Simulation summary

Calculations on CSi$_9$ (I$\bar{4}$, No. 82) with r2SCAN (remark: doubtful) yield an electron effective mass of 0.27 m_0. With PBEsol, we obtain for NiPdSi$_2$ (P2$_1$, No. 4) (12 GPa) a unit-cell parameter a of 4.408 Å, a unit cell dimension b of 4.777 Å, a c-axis lattice parameter of 4.528 Å, a crystallographic density D$_x$ of 7.715 g/cc, an average nearest-neighbor distance of 2.364 Å and a shortest Ni–neighbor distance in the first coordination shell of 2.356 Å. Calculations on InGaO3 (R32) (+2.4% biaxial strain in the (0001) plane) with RPBE yield an E$_{strain}$ of 13.71 meV per atom and a mean in-plane normal stress in the tension-positive convention of 7.383 GPa. Calculations on L12 PtFe$_3$ with LAK yield an atomic volume of 13.8 Å³ per atom. In experiments on it, the volume is 14.49 Å³/atom (diffraction). Calculations on 2H-gallium monosulfide ((0001) plane strained biaxially by +2%) with HSE06@PBE yield a calculated bandgap of 1.94 eV. As measured, unstrained GaS (P63/mmc) has a band gap of 2.4 eV (approximate). Calculations on CoNi (R-3m) with MEAM (force field) yield an energy per atom referenced to the P2/m structure of -6.34 meV per atom. Calculations on TiNiSi (F$\bar{4}$3m, No. 216) with PET-OMat-S (machine-learned potential) yield a longitudinal wave velocity of the polycrystalline aggregate of 7.088 km s⁻¹, an isotropic aggregate V$_S$ of 4.178 km s⁻¹ and a θ$_D$ from the mean sound velocity of 565.9 K. Calculations on HfMoN2 (P-3m1) with SevenNet-l3i5 (machine-learned potential) yield an elastic stiffness constant C$_{44}$ of 91.18 GPa, a ν$_H$ of 0.372, a longitudinal wave velocity of the polycrystalline aggregate of 6.554 km s⁻¹, an isotropic aggregate V$_S$ of 2.957 km s⁻¹ and a θ$_D$ from the mean sound velocity of 443.2 K. Calculations on Al$_3$PAs$_2$ (P3m1, No. 156) with PET-OMat-S (machine-learned potential) yield an incompressibility of 72 GPa. Calculations on zirconium chloride (P2/c, No. 13) ((001) plane strained biaxially by -2.4%) with PBE+D3(BJ) yield an E$_{strain}$ of 2.964 meV per atom and a mean in-plane normal stress in the tension-positive convention of -0.603 GPa. With LDA, we obtain for stannic selenide (Fd$\bar{3}$m, No. 227) (fixed SnS$_2$ cell) a calculated bandgap of 0.00 eV. As measured, unstrained SnSe2 (phase not stated) has a band gap of 1.0 eV (single crystal, indirect). Calculations on MoSeTe (P$\bar{3}$m1, No. 164) with PBE+D3(BJ) (remark: without LO-TO splitting) yield a highest phonon wavenumber at q = 0 (without LO–TO splitting) of 322 cm-1. Calculations on VGeSi (F222, No. 22) ((010) plane strained biaxially by +1.6%) with LDA yield a density of states within about 0.2 eV of the Fermi energy of 0.653 states/eV per atom, an E$_{strain}$ of 8.935 meV per atom and a mean in-plane normal stress in the tension-positive convention of 6.504 GPa. With BLYP, we obtain for TiGeSi (C2/c, No. 15) (+1.6% biaxial strain parallel to (001), zero out-of-plane strain) a density of states within about 0.2 eV of the Fermi energy of 0.388 states/eV per atom, an E$_{strain}$ of 5.034 meV per atom and a mean in-plane normal stress in the tension-positive convention of 2.903 GPa. Calculations on Mn$_2$P$_2$S$_3$Se$_3$ (R3, No. 146) ((0001) plane strained biaxially by +3%) with r2SCAN+rVV10 yield a largest atomic spin magnetic moment of 4.390 μ_B. Experimentally, unstrained MnPS1.5Se1.5 (alloy, layered rhombohedral, MnPSe3 type, R-3) has an ordered moment of 4.37 μB (for Mn, 15 K, neutron magnetic PDF). Calculations on HfZrW$_2$Cr$_2$ (Imm2, No. 44) (uniaxial strain ε = +1.6% along [010]) with LAK yield a calculated bandgap of 0.00 eV. Calculations on Mg$_2$GeSiO$_6$ (R3, No. 146) with MACE-MPA-0 (machine-learned potential) yield an elastic stiffness constant C$_{44}$ of 85.18 GPa, a ν$_H$ of 0.250, a longitudinal wave velocity of the polycrystalline aggregate of 8.613 km s⁻¹, an isotropic aggregate V$_S$ of 4.975 km s⁻¹ and a θ$_D$ from the mean sound velocity of 775.0 K. Calculations on ordered Sn$_{1.5}$Ge$_{1.5}$As$_4$ (R$\bar{3}$m, No. 166) (0.5 GPa) with PBE yield an atomic volume of 25.2 Å³ per atom. Calculations on GaAlN2 (P3m1) (-1.5% uniaxial strain along [11-20]) with GW (G0W0@PBE) yield a calculated bandgap of 4.44 eV. Calculations on Ni$_3$Cu (Cmmm, No. 65) with PBEsol yield a density of states within about 0.2 eV of the Fermi energy of 1.325 states/eV per atom, an average band velocity magnitude at E$_F$ of 2.640 10⁵ m/s, a spin polarization near E$_F$ of -66.69 % and a largest atomic spin magnetic moment of 0.621 μ_B. Calculations on SnPBr (P3m1, No. 156) with HSE06@PBE yield a calculated bandgap of 1.27 eV. Calculations on calcite-type vanadium(III) borate ((0001) plane strained biaxially by -1.2%) with PBE yield a total magnetic moment per atom of 0.40 μB/atom. When unstrained VBO3 (R-3c) is measured, the net moment is 0.362 μB/atom (from static magnetisation). Calculations on Mn$_3$Ni$_3$Ge$_2$ (Amm2, No. 38) with PET-OMat-S (machine-learned potential) yield an atomic volume of 11.8 Å³ per atom. With EAM (force field), we obtain for FeCo$_6$Pt$_7$ (P4/mmm, No. 123) (-1.5% biaxial strain parallel to (001), zero out-of-plane strain) an E$_{strain}$ of 9.261 meV per atom and a mean in-plane normal stress in the tension-positive convention of -7.847 GPa. Calculations on InS (P63/mmc) (started as P63/mmc) with PBE+D3(BJ) yield an atomic volume of 26.4 Å³ per atom. In the lab, InS (Pnnm) shows a volume of 23.29 Å³/atom (diffraction). With PBE, we obtain for TeMoO$_6$ (P4/mmm, No. 123) (10 GPa) a change in cell volume of -4.539 %. With HSE06@PBE, we obtain for dilead silicate (I4/mmm, No. 139) a calculated lowest direct bandgap of 3.281 eV. Calculations on Ca$_3$VSe$_4$ (Pm$\bar{3}$m, No. 221) with PBEsol yield an incompressibility of 57 GPa. Calculations on Sn$_2$Ge$_5$C (P3m1, No. 156) with MACE-MPA-0 (machine-learned potential) yield a lowest optical-branch frequency at the BZ center (negative for an imaginary mode) of 36.57 cm-1. Calculations on PtSi (P213) with WC yield a density of states within about 0.2 eV of the Fermi energy of 0.222 states/eV per atom. With PBEsol, we obtain for K$_2$MgHfO$_4$ (C2/m, No. 12) (uniaxial strain ε = +1% along [001]) a directional harmonic mean hole mass ⟨1/m$_h$*⟩⁻¹ of 2.019 m_0, an E$_{strain}$ of 0.560 meV per atom and a uniaxial stress (+ tensile, − compressive) of 1.519 GPa. Calculations on Sn2GeSiO8 (Pmmm) (+1% biaxial strain in the (100) plane) with r2SCAN yield a unit-cell parameter a of 2.981 Å, a unit cell dimension b of 6.515 Å, a c-axis lattice parameter of 6.539 Å, a crystallographic density D$_x$ of 6.096 g/cc, an average nearest-neighbor distance of 1.925 Å and a shortest Si–neighbor distance in the first coordination shell of 1.872 Å.